Q: What does DFT (LDA) give for Zn4S2SeTe [I-4]?
A: The elastic stiffness coefficient c13 is 59.99 GPa, the elastic stiffness coefficient c33 is 100.1 GPa, the elastic stiffness coefficient c44 is 45.10 GPa, the Hill-averaged Poisson ratio is 0.306, the polycrystalline P-wave velocity is 4.756 km/s and the S-wave velocity of the polycrystalline material is 2.513 km/s.

Task: estimate the GLLB-SC result for Zn3WN4 [I-42m, No. 121] (-3% (100) biaxial strain).
Answer: calculated band gap 3.24 eV
As measured, unstrained Zn3WN4 (Pmn21) has a band gap of 4.0 eV (powder, diffuse reflectance).

Q: What does TM give for RbScMgBr6 [P312, No. 149]?
A: The volume is 34.3 A^3/atom.

Task: estimate the DFT (PBEsol) result for Mg2SiS4 [Fd-3m].
Answer: volume 18.5 A^3/atom

Task: estimate the r2SCAN+rVV10 result for Na2ScMnSe4 [P2/m, No. 10].
Answer: density of states within about 0.4 eV of the Fermi energy 0.234 states/eV per atom, DOS spin polarization near E_F 94.10 % and highest spin moment of any atom 4.040 μ_B

Task: estimate the DD-r2SCANH result for Sc2In2AlN5 [R3m] (at 8 GPa).
Answer: calculated band gap 3.16 eV

Task: estimate the r2SCAN+D3(BJ) result for BeCdSeTe [Pmm2, No. 25] (+1.5% (100) biaxial strain).
Answer: volume 25.5 A^3/atom

Task: estimate the hybrid DFT (HSE06) result for Nb4Ni4SiGe3 [I4mm, No. 107].
Answer: density of states within about 0.4 eV of the Fermi energy 0.564 states/eV per atom

Task: estimate the DFT (r2SCAN) result for Pt3Cd2Cu [P-3m1, No. 164].
Answer: lowest zone-center optical phonon frequency (negative if imaginary) 38.00 1/cm

Q: What does HSE12 give for rhombohedral antimony (-0.5% (11-20) biaxial strain)?
A: The volume is 31.0 A^3/atom.
As measured, unstrained Sb (R-3m) has a volume of 30.20 Å³/atom (diffraction).

Task: estimate the hybrid DFT (HSE06) result for Cd2HgSSe2 [P1, No. 1].
Answer: conduction-band effective mass 0.09 m_e

Q: What does DFT (r2SCAN) give for Fe5NiGa2 [I4/mmm, No. 139]?
A: The unit cell dimension a is 5.040 Å, the unit cell dimension c is 7.541 Å, the volumetric mass density is 8.275 g/cm3, the mean nearest-neighbour (NN) spacing is 2.520 Å, the shortest bond length from Ni to its first coordination sphere is 2.520 Å and the longest Ni–X distance (X = first-shell neighbor) is 2.594 Å.